| Formula | Space group | Case | expt. | Method | Remark | Result |
|---|---|---|---|---|---|---|
| AgAl$_{6}$Sr | P4/mmm | - | - | PBEsol | - | density of electronic states g(E) within roughly 0.2 eV on either side of the Fermi level 0.273 states/eV per atom; Voigt–Reuss–Hill shear modulus 34.27 GPa; polycrystalline Young's modulus (Hill) 87.86 GPa; C$_{11}$ 111.4 GPa; C$_{12}$ 22.52 GPa; C$_{13}$ 59.16 GPa |
| BaGe$_{2}$Mg$_{4}$Si | P4/mmm | - | - | SCAN+rVV10 | - | density of electronic states g(E) within roughly 0.2 eV on either side of the Fermi level 0.134 states/eV per atom |
| C$_{3}$GeNb$_{3}$Sn | Pmm2 | - | - | HSE06 | - | density of electronic states g(E) within roughly 0.2 eV on either side of the Fermi level 0.373 states/eV per atom |
| Ag$_{4}$CaSb$_{2}$ | R$\bar{3}$m | - | - | PBEsol | - | density of electronic states g(E) within roughly 0.2 eV on either side of the Fermi level 0.170 states/eV per atom |
| Au$_{2}$CuMo | P4mm | - | - | PBEsol | - | density of electronic states g(E) within roughly 0.2 eV on either side of the Fermi level 0.554 states/eV per atom; Voigt–Reuss–Hill shear modulus 50.54 GPa; polycrystalline Young's modulus (Hill) 139.8 GPa; C$_{11}$ 293.3 GPa; C$_{12}$ 155.5 GPa; C$_{13}$ 170.6 GPa |
| IrNiSr | Imma | - | - | SCAN | - | density of electronic states g(E) within roughly 0.2 eV on either side of the Fermi level 0.680 states/eV per atom |
| Ca$_{2}$Pd$_{3}$Si | R$\bar{3}$m | - | - | SCAN | - | density of electronic states g(E) within roughly 0.2 eV on either side of the Fermi level 0.298 states/eV per atom |
| Au$_{2}$Ge$_{2}$ScY | P3m1 | - | - | HSE12s+SOC | - | density of electronic states g(E) within roughly 0.2 eV on either side of the Fermi level 0.210 states/eV per atom |
| L12 Au$_{3}$Ni | - | - | - | HSE06 | doubtful | density of electronic states g(E) within roughly 0.2 eV on either side of the Fermi level 0.314 states/eV per atom; average Fermi velocity 8.468 10⁵ m/s |
| Cr$_{3}$Ta$_{4}$ | P6/mmm | - | - | HSE06 | - | density of electronic states g(E) within roughly 0.2 eV on either side of the Fermi level 0.521 states/eV per atom |
| MgLaNi2Sb2 | P-3m1 | - | - | PBEsol | - | density of electronic states g(E) within roughly 0.2 eV on either side of the Fermi level 0.517 states/eV per atom; Voigt–Reuss–Hill shear modulus 44.03 GPa; polycrystalline Young's modulus (Hill) 114.5 GPa; C$_{11}$ 179.7 GPa; C$_{12}$ 73.63 GPa; C$_{13}$ 60.47 GPa |
| Cu3Au-type Pt$_{3}$Ti | - | under an applied pressure of 8 GPa | - | HSE06 | - | density of electronic states g(E) within roughly 0.2 eV on either side of the Fermi level 0.204 states/eV per atom; average Fermi velocity 3.806 10⁵ m/s |
| IrTa$_{7}$ | Pm$\bar{3}$ | - | - | r²SCAN | - | density of electronic states g(E) within roughly 0.2 eV on either side of the Fermi level 0.794 states/eV per atom |
| MoTa$_{7}$ | Cmmm | - | - | PBEsol | - | density of electronic states g(E) within roughly 0.2 eV on either side of the Fermi level 1.158 states/eV per atom; Voigt–Reuss–Hill shear modulus 68.07 GPa; polycrystalline Young's modulus (Hill) 184.7 GPa; Poisson's ratio (Voigt–Reuss–Hill average) 0.357; polycrystalline longitudinal elastic wave velocity v$_{l}$ 4.327 km s⁻¹; isotropic aggregate V$_{S}$ 2.042 km s⁻¹ |
| MgSe$_{5}$Sn$_{4}$ | R$\bar{3}$m | - | - | SCAN+rVV10 | - | density of electronic states g(E) within roughly 0.2 eV on either side of the Fermi level 0.027 states/eV per atom |
| VMoIrCu | Pmmm | - | - | HSE06 | - | density of electronic states g(E) within roughly 0.2 eV on either side of the Fermi level 0.446 states/eV per atom; average Fermi velocity 5.694 10⁵ m/s; Voigt–Reuss–Hill shear modulus 112.7 GPa; polycrystalline Young's modulus (Hill) 296.0 GPa; Poisson's ratio (Voigt–Reuss–Hill average) 0.313; polycrystalline longitudinal elastic wave velocity v$_{l}$ 5.768 km s⁻¹ |
| Ni2Ge2STe3 | R3m | - | - | r2SCAN+rVV10 | - | density of electronic states g(E) within roughly 0.2 eV on either side of the Fermi level 0.379 states/eV per atom |
| CdNi$_{6}$Ti | P4/mmm | - | - | PBEsol | - | density of electronic states g(E) within roughly 0.2 eV on either side of the Fermi level 1.012 states/eV per atom; spin polarisation in the vicinity of the Fermi level -42.74 %; Voigt–Reuss–Hill shear modulus 83.30 GPa; polycrystalline Young's modulus (Hill) 218.4 GPa; C$_{11}$ 260.2 GPa; C$_{12}$ 162.9 GPa |
| Mo$_{3}$STe$_{5}$ | P3m1 | - | - | r2SCAN+rVV10 | - | density of electronic states g(E) within roughly 0.2 eV on either side of the Fermi level 0.353 states/eV per atom |
| Lu | P63/mmc | +3% biaxial strain in the (11-20) plane | - | MS2 | - | density of electronic states g(E) within roughly 0.2 eV on either side of the Fermi level 1.729 states/eV per atom; average Fermi velocity 2.845 10⁵ m/s; strain energy 20.33 meV per atom; average in-plane normal stress (+ tensile, − compressive) 4.050 GPa |
| AgAu$_{2}$ | Immm | - | - | LDA | - | density of electronic states g(E) within roughly 0.2 eV on either side of the Fermi level 0.270 states/eV per atom; average Fermi velocity 11.70 10⁵ m/s |
| hcp Co | P63/mmc | +3% shear strain between [1-100] and [0001] | unstrained Co (P63/mmc): ordered moment 1.71 μB (powder, for Co) | PBEsol+SOC | - | density of electronic states g(E) within roughly 0.2 eV on either side of the Fermi level 0.872 states/eV per atom; highest spin moment of any atom 1.582 μB; largest absolute orbital contribution to an atom's magnetic moment 0.068 μB |
| CGe$_{4}$Si$_{3}$ | Pm | -2.4% biaxial strain parallel to (100) | - | HSE12 | - | density of electronic states g(E) within roughly 0.2 eV on either side of the Fermi level 0.045 states/eV per atom; strain energy 15.82 meV per atom; average in-plane normal stress (+ tensile, − compressive) -5.896 GPa |
| LaPd$_{2}$Sc | P4/mmm | - | - | HSE06 | - | density of electronic states g(E) within roughly 0.2 eV on either side of the Fermi level 0.710 states/eV per atom; average Fermi velocity 5.435 10⁵ m/s |